SrMn2Ge2 (I4/mmm): calculated and measured properties

### Lattice constant a
| source | value | notes |
|---|---|---|
| r2SCAN | 4.336 Å | calculated |
| experiment | 4.305 Å | 295 K, powder X-ray diffraction |
| experiment | 4.3 Å | - |

### Debye temperature
| source | value | notes |
|---|---|---|
| r2SCAN | 361 K | calculated |
| experiment | 346 K | polycrystal, calorimetric, linear Cp/T vs T^2 fit below 4 K |

### Lattice constant c
| source | value | notes |
|---|---|---|
| r2SCAN | 11.12 Å | calculated |
| experiment | 10.91 Å | - |
| experiment | 10.929 Å | 295 K, powder X-ray diffraction |